DFT results

PET-OMat-S+D3(BJ) (machine-learned potential) gives MoSeTe (No. 186) (+1.6% biaxial strain in the (0001) plane) an elastic strain energy of 6.352 meV/atom and an avg. in-plane stress (+ = tension) of 2.840 GPa.
DFT (PBE) gives Co (Fm-3m) an electronic density of states near the Fermi level (within about 0.2 eV) of 1.144 states/eV per atom, a ⟨vF⟩ of 3.838 10⁵ m/s, a spin polarization ratio near the Fermi energy of -73.73 %, a Hill-averaged shear modulus GH of 99.41 GPa, a VRH Young's modulus of 259.2 GPa and a single-crystal elastic constant C11 of 298.8 GPa. In experiments on Co (Fm-3m), the Young's modulus is 199.7 GPa (β (fcc), 298 K) and the C11 is 225 GPa (298 K). In experiments on Co (P63/mmc), the shear modulus is 74.82 GPa (polycrystal, 298 K).
r2SCAN meta-GGA predicts that Au5Ag (P2/m) (+2.4% biaxial strain in the (001) plane) has an electronic density of states near the Fermi level (within about 0.2 eV) of 0.244 states/eV per atom.
MS2 predicts that ordered W0.5Mo0.5Ge0.5Si1.5 (No. 38) (remark: doubtful: it includes the strain energy of another functional's geometry) has an E_form of -0.23 eV per atom.